Computed values

[DFT-LDA] B2 YZn (No. 221): volume = 20.9 Å3/atom; vs experiment: volume 22.90 Å³/atom (diffraction)